First-principles data

Compound & Space group & Case & Functional & Remark & Calculated band gap [eV] & lab value \\
\hline
tetragonal Ta2Zr2In2AlGa & P4mm & 1/1 SL & WC & - & 0.00 & - \\
ZrScAl & P3m1 & 2 + 2 superlattice & revTPSS & - & 0.00 & - \\
hexagonal ScSe & P63/mmc & - & MS-PBEl & - & 0.00 & - \\
tetragonal Zn4TeSSe2 & I-4 & 1/1 SL & TASK & - & 2.69 & - \\
rocksalt YN & Fm-3m & - & revTPSS & doubtful: the gap is so narrow that the bands may be crossed or inverted & 0.14 & band gap = 1.5 eV \\
Sc2IrNi & Fm-3m & - & LDA & - & 0.00 & - \\
LiPdAu & P-4m2 & 2 + 2 superlattice & MS0 & - & 0.00 & - \\
Mn2AlIn & P4/mmm & - & PBEsol+DMFT & - & 0.00 & - \\
TaS2 & - & sheet & LDA (VWN) & - & 0.00 & - \\
orthorhombic VWB4 & Pmmm & 1/1 SL & HSE & - & 0.00 & - \\
cubic TiIrRhZn & F-43m & - & SCAN & - & 0.00 & - \\
MnVFeSi & I-4m2 & 3 + 3 superlattice & rMS-RPBEl & - & 0.00 & - \\
orthorhombic Mn2CoNi & Cmmm & - & r2SCAN-L & - & 0.00 & - \\
orthorhombic Ca2Pt2Al & Immm & - & optB88-vdW & - & 0.00 & - \\
TaPdPtNi & P4/nmm & 1 + 1 superlattice & BEEF-vdW & - & 0.00 & - \\
tetragonal LaCuAuGa2 & I-4m2 & - & GGA-PBEsol & - & 0.00 & - \\
tetragonal MgZnSe2 & P-421m & 2/2 SL & HSE12 & - & 3.39 & - \\
Ga2AsP & Pmc21 & 1 + 1 superlattice & LDA & - & 0.80 & Ga2AsP (alloy, F-43m): band gap = 2.0 eV (300 K) \\
Zr2Ir3Ni3 & Pmmm & - & optPBE-vdW & - & 0.00 & - \\
tetragonal SrMgCoGa2 & P4/mmm & - & HISS & - & 0.00 & - \\
Sr2Fe2BiAsN & Cm & 1 + 1 superlattice & MGGAC & not the ground state; doubtful & 0.00 & - \\
monoclinic Pb2Mg2Sn2Te3Se3 & Pm & 1/1 SL & ωB97X & doubtful & 4.13 & - \\
monoclinic Mg2Cd2SSe3 & Cm & - & HSE & - & 2.38 & - \\
Ni3GeTe2 & - & sheet, parallel-stacked bilayer, Te on top of Ge & rVV10 & - & 0.00 & - \\